{"formula": "MgVO3", "sg": "Cmcm", "case": "biaxial ε_∥ = +2.4%, (100) plane", "xc": "mBJ", "largest local magnetic moment (spin contribution) [μ_B]": 0.925}
{"formula": "MoCoGaC", "sg": "P63mc", "xc": "HSE", "bulk modulus B_0 [GPa]": 215}
{"formula": "OsHBr2Cl4", "sg": "C2/m", "case": "biaxial ε_∥ = -2%, (100) plane", "xc": "rev-vdW-DF2", "remark": "doubtful: the gap is so narrow that the bands may be crossed or inverted", "calculated bandgap energy [eV]": 0.05}
{"formula": "Mn2B", "sg": "I4/mcm", "expt.": "volume 9.29 Å³/atom (diffraction)", "xc": "PET-OMAD-S (machine-learned potential)", "cell volume per atom [Å^3/atom]": 8.5}
{"formula": "C14H8O2", "sg": "P21/c", "case": "pressurized to 1.5 GPa", "xc": "MS1", "calculated minimum vertical band gap [eV]": 2.515}
{"formula": "PdSe2", "sg": "Pnnm", "expt.": "PdSe2 (distorted pyrite-type orthorhombic, Pbca): density 6.77 g/cm³", "xc": "r²SCAN", "mass per unit volume [g/cc]": 7.037, "⟨d_NN⟩ [Å]": 2.459, "length of lattice vector a [Å]": 5.101, "unit-cell edge length b [Å]": 6.190, "unit-cell parameter c [Å]": 3.951, "⟨d_NN⟩ (Pd site, 6-fold coordination) [Å]": 2.611}
{"formula": "In3BN4", "sg": "Imm2", "xc": "r²SCAN", "cell volume per atom [Å^3/atom]": 13.4}
{"formula": "NiSi", "sg": "C2", "expt.": "NiSi (Pnma): formation enthalpy -20.5 kcal/mol (298 K, listed as formation energy)", "xc": "r²SCAN", "enthalpy of formation [eV per atom]": -0.23}